Computed values

cubic InSb (Pa-3, No. 205) was studied in r²SCAN+rVV10, where its volume equals 31 Å³/atom. Experiment gives InSb (F-43m) a volume of 33.98 Å³/atom (diffraction).

Within DFT (r2SCAN), tetragonal V2La2O3Se2 (I4/mmm, No. 139) is found to have a volume of 17 Å³/atom.

Within DFT (r2SCAN), cubic BeLi2Si (F-43m, No. 216) is found to have a volume of 12 Å³/atom.

ilmenite-type LiAsO3 was studied in r²SCANh, where its volume equals 9 Å³/atom. When it is measured, the volume is 9.48 Å³/atom (diffraction).